Simulation summary

| formula | symmetry | case | method | remark | result | expt. |
|---|---|---|---|---|---|---|
| MgZnO2 | P4/nmm, No. 129 | (001) plane strained biaxially by -1% | PBEsol+U | - | computed band-gap energy 2.6 eV | MgZnO2 (alloy, P63mc): band gap 4.5 eV (film) |
| GeSi11 | P3m1, No. 156 | - | GGA-PBEsol | doubtful: the gap is so narrow that the bands may be inverted | directional harmonic mean hole mass ⟨1/mh*⟩⁻¹ 0.241 m0 | - |
| BeCd3Te4 | Amm2, No. 38 | - | SCAN+rVV10 | - | average volume per atom 31 Å^3/atom | - |
| Ge3SiO8 | R-3, No. 148 | - | GGA-PBEsol | without LO-TO splitting | highest optical phonon frequency at Γ 737 cm-1 | - |